Calculated properties

| Formula | Space group | Case | Theory | ΔHf [eV per atom] | measured |
|---|---|---|---|---|---|
| CsAgCO3 | Ibca | - | r2SCAN+rVV10 | -1.43 | - |
| Ta2CoAl3 | R-3m | - | r²SCAN | -0.43 | - |
| orthorhombic Sr2Au3As | No. 69 | - | r²SCAN | -0.90 | - |
| Ca16Zr15WO48 | P-1 | - | GGA-PBEsol | -3.31 | - |
| tetragonal YIr2P | No. 141 | - | r²SCAN | -1.10 | - |
| M-YTaO4 | No. 15 | - | r²SCAN | -3.56 | formation enthalpy -2067 kJ/mol (powder, 298 K, oxide melt solution calorimetry) |
| tetragonal Zr2AuSb3 | No. 115 | - | r²SCAN | -0.62 | - |
| Sr9Ca17BeO27 | R3m | - | r²SCAN | -3.06 | - |
| La8V7SbO32 | P1 | no spin | HSE | -3.02 | - |
| orthorhombic BaYCuTe3 | No. 63 | - | HSE | -1.50 | - |
| spinel LiV2O4 | - | - | r²SCAN | -2.61 | - |
| LiBeAs | P4/nmm | - | r²SCAN | -0.58 | - |
| rhombohedral Na2HfCl6 | No. 148 | - | HSE06+D3 | -2.10 | Na2HfCl6 (phase not stated): formation enthalpy -2.139 eV/atom (298 K) |
| sphalerite-type CdSe | - | - | r2SCAN+rVV10 | -0.73 | CdSe (α, P63mc): formation enthalpy -136.6 kJ/mol (298.15 K, emf) |
| monoclinic La6Ir3Sn | No. 11 | - | r2SCAN+rVV10 | -0.73 | - |
| ZrFe2P2 | I4/mmm | - | r²SCAN | -0.79 | - |
| Ba2CuSi | Amm2 | - | r²SCAN | -0.29 | - |
| tetragonal Sc2TiN3 | No. 139 | - | r²SCAN | -2.08 | - |
| hexagonal Ba5V3O12F | No. 176 | - | r2SCAN+rVV10 | -3.26 | - |
| Ti5CuSn3 | P63/mcm | - | GGA-PBEsol | -0.41 | - |
| rhombohedral Rh4C | No. 166 | no spin | r²SCAN | 0.30 | - |
| orthorhombic BaH2 | No. 62 | no spin | r2SCAN+rVV10 | -0.66 | BaH2 (Pnma): formation enthalpy -40.8 kcal/mol (298 K) |
| triclinic Ag8MoSb7S8 | No. 1 | - | r2SCAN+rVV10 | -0.08 | - |
| hexagonal HoGa3 | No. 194 | - | r²SCAN | -0.56 | - |